* Au3Sn (P-6m2, no. 187), external pressure of 10 GPa: AM05 volume 17.8 Å3/atom
* ordered Ge0.8Si0.2 (Imma, no. 74), biaxially strained by -2.25% in the (010) plane: Tersoff (force field) volume 21.3 Å3/atom
* Ba3Zr2SnO9 (Cmmm, no. 65): rigid-ion Morse (force field) volume 14.5 Å3/atom
* Mn (Fm-3m): MEAM (force field) volume 12.5 Å3/atom [observed: Mn (I-43m): volume = 12.20 Å³/atom (diffraction)]
* CuAlCl4 (P2/m): PBE+D3(BJ) volume 20.7 Å3/atom [observed: CuAlCl4 (Pna21): volume = 25.06 Å³/atom (293 K, diffraction)]
* Al2AsSb (P3m1): DFT (LDA) volume 25.3 Å3/atom
* ordered Ge0.5Si0.5O2 (P2/c, no. 13): PET-OMAD-S (machine-learned potential) volume 8.4 Å3/atom
* AlGaO3 (R3c, no. 161): DFT (r2SCAN) volume 9.0 Å3/atom
* YLuSi2O7 (C2, no. 5), +1.6% uniaxial deformation along [001]: TPSS volume 12.8 Å3/atom
* sodium manganese dioxide (P-1, no. 2): PBE+U volume 11.4 Å3/atom [observed: NaMnO2 (C2/m): volume = 10.70 Å³/atom (diffraction)]
* In4AlBN6 (P3m1, no. 156), external pressure of 16 GPa: CHGNet 0.3.0 (machine-learned potential) volume 12.3 Å3/atom
* PtPdNi2 (R3m, no. 160): EAM (force field) volume 13.0 Å3/atom